Simulation summary

HSE06+D3(BJ) predicts that Sn3S5Te (P31m) has a computed electronic band gap of 1.67 eV.

DFT (PBEsol) gives MoV<sub>2</sub>C (No. 63) a computed electronic band gap of 0.00 eV.

PBEsol+DMFT predicts that W<sub>2</sub>CrSe<sub>4</sub>Te<sub>2</sub> (No. 156) (under biaxial strain of -0.75% in the (0001) plane) has a computed electronic band gap of 0.43 eV.

DFT (PBEsol) gives Li<sub>14</sub>Mn<sub>2</sub>O<sub>9</sub> (No. 147) (under biaxial strain of +3% in the (0001) plane) a computed electronic band gap of 1.56 eV.

HSE06 hybrid DFT gives LiHg<sub>2</sub>InS<sub>4</sub> (No. 31) a computed electronic band gap of 1.88 eV.

sX-LDA predicts that Li<sub>2</sub>MgCdSb<sub>2</sub> (No. 115) (cell parameters taken from Li<sub>2</sub>MgCdBi<sub>2</sub>) has a computed electronic band gap of 0.98 eV.

HSE06+D3 gives Ga7AlSe5S3 (P3m1) a computed electronic band gap of 2.11 eV.

DFT-LDA gives Au (No. 225) (+2.4% axial strain in the [110] direction) a computed electronic band gap of 0.00 eV. Measurements on unstrained Au (Fm-3m) find a band gap of 0 eV (a metal, no gap).